| Compound | Space group | System | expt. | Functional | Result |
|---|---|---|---|---|---|
| paramelaconite (Cu$_{4}$O$_{3}$) | - | - | volume 12.09 Å³/atom (diffraction) | r2SCAN+U+rVV10 | mean atomic volume 11.8 A^3/atom |
| Ge8 In2 N14 Pb1 Sr1 | P$\bar{4}$ | - | - | r²SCAN | electronic dielectric permittivity ε$_{el}$ (r2SCAN meta-GGA) 6.07 |
| Na2Zn2Al7P9 | Imm2 | - | - | r2SCAN+rVV10 | mean atomic volume 20.5 A^3/atom |
| O3 Sn1 Zr1 | P2$_{1}$/c | - | - | HSE | magnetic moment 0.00 μB/atom |
| Ge2 La2 Rh1 Ru1 | P$\bar{4}$m2 | - | - | r²SCAN | mass density 7.87 g cm⁻³; E$_{hull}$ (compound itself excluded from the hull) 14 meV per atom; cohesion energy 5.42 eV per atom; DOS at the Fermi level 0.53 per eV per atom |
| CsKSi2 | I41/acd | - | - | r2SCAN+rVV10 | magnetic moment 0.00 μB/atom |
| Er2CoSbI2 | P3m1 | (0001) surface, no spin | - | r2SCAN+rVV10 | surface energy per unit area 0.11 J/m^2 |
| Mg3(SO4)2(SeO4) | Cmcm | (010) surface | - | r²SCAN | ionization potential (IP) 8.73 eV |
| B31 P32 Si1 | P$\bar{4}$3m | - | - | r2SCAN+rVV10 | E$_{form}$ -0.45 eV per atom |
| La23 O1 Te46 Th1 | P1 | - | - | r²SCAN | E$_{form}$ -1.65 eV per atom |
| Cs2 Hf11 Ta1 Te8 | Cmmm | - | - | r2SCAN+rVV10 | magnetic moment 0.00 μB/atom |
| Cs3 S3 Ti1(010) surface | C2/m | - | - | r²SCAN | surface energy per unit area 0.26 J/m^2 |
| copper(II) metavanadate(010) surface | P$\bar{1}$ | - | - | r2SCAN+U | surface energy per unit area 0.54 J/m^2 |
| B1 scandium monoantimonide | - | - | cohesive energy 774 kJ/mol (heats of formation) | r2SCAN+rVV10 | mass density 5.50 g cm⁻³; E$_{hull}$ (compound itself excluded from the hull) -199 meV per atom; cohesion energy 4.64 eV per atom; DOS at the Fermi level 0.15 per eV per atom |
| Chevrel-phase MgMo$_{3}$Se$_{4}$ | P$\bar{1}$ | - | - | r²SCAN | E$_{form}$ -0.77 eV per atom |
| Co9 Si1 Y2 | Immm | - | - | r²SCAN | magnetic moment 1.18 μB/atom |